DFT results

Compound  Symmetry  Case  Method  Remark  Electrical resistivity at 300 K [μΩ-cm]  experiment
AlB2-type ZrB2  -  P = 10 GPa  PBEsol  -  4.2  ZrB2 (AlB2 type, P6/mmm) at ambient pressure: resistivity 9.2 μΩ cm (293 K)
hcp Cd  P63/mmc  -  r²SCAN  doubtful: it relaxed to a cell whose proportions differ from the given one's by over 8%  11.6  resistivity 7.27 μΩ cm (hcp, 295 K)
CsCl-type AlRu  -  -  PBEsol  -  6.5  resistivity 14.3 μΩ cm (polycrystal, 300 K, van der Pauw)
D022 Al3Ta  -  (110) in-plane biaxial strain of -2.4%  PBEsol  doubtful  21.6  unstrained Al3Ta (I4/mmm): resistivity 141.9 μΩ cm
MoRu3  P-6m2  -  r²SCAN  -  17.9  -
Al  -  uniaxial [110] strain of +0.5%  r²SCAN  -  2.2  unstrained Al (fcc, Fm-3m): resistivity 2.65 μΩ cm (300 K)
AgAl4 intermetallic  I4/mmm  -  PBEsol  -  5.4  -
fluorite-type Al2Pt  Fm-3m  +4.5% equibiaxial strain in (110), other strain components zero  PBEsol  -  8.3  -
hcp Sc  -  -  PBEsol  -  41.5  resistivity 56.2 μΩ cm (α, 298 K)
Rb  Im-3m  -  r²SCAN  -  5.0  resistivity 12 μΩ cm (291 K, conductivity, solid)
Ta3Al5  P4/mmm  -  PBEsol  -  43.2  -
vanadium niobium nitride (VNb3N4)  P-6m2  -  PBEsol  doubtful  32.3  -